Co8SiGe in P4/m | HSE06 | energy of formation: -0.3 eV/atom
ordered In0.5Al0.5P in P3m1, trigonal, -0.75% uniaxial strain along [0001] | r2SCAN | volume: 23 Å³/atom
CaO in F-43m | r2SCAN | static permittivity: 7; vs expt.: CaO (phase not stated): static permittivity 11.8 (granules)
FLuMoO4 in P-1, triclinic | optB88-vdW | theoretical band gap: 3.7 eV
Ca2CsKP2 in P4mm, tetragonal | TASK | mean electron mass: 0.93 m_e
AlAu2CaGa in I-4m2, tetragonal | PET-OMAD-S (machine-learned potential) (remark: without LO-TO splitting) | top optical phonon: 256 cm-1
CuAl2-type FeGe2, +2.4% biaxial strain in the (110) plane | HSEsol | volume: 15 Å³/atom
Cu2InAlS4 in I-42m | PBEsol | lowest optical phonon at the zone centre (negative if imaginary): 70.59 cm⁻¹ | mean lattice thermal conductivity at 300 K: 9.107 W/(m K) | lattice thermal conductivity across the c axis at 300 K: 9.345 W/(m K) | mean lattice thermal conductivity at 300 K with a single isotope of each element: 9.179 W/(m K)
LaZrSbO6 in P312 | r2SCAN+D3(BJ)-ATM | static permittivity: 18
Al3As3In2P2 in Imm2, orthorhombic, at 6 GPa | r2SCAN | static permittivity: 11
monoclinic Ge2In2O7, +1.5% biaxial strain in the (001) plane | PET-OMAD-S (machine-learned potential) | volume: 13 Å³/atom; vs expt.: unstrained Ge2In2O7 (C2/m): volume 12.54 Å³/atom (diffraction)
LuScTe2BrCl in Pmm2, -3% biaxial strain in the (001) plane | HSE06+D3 | theoretical band gap: 1.1 eV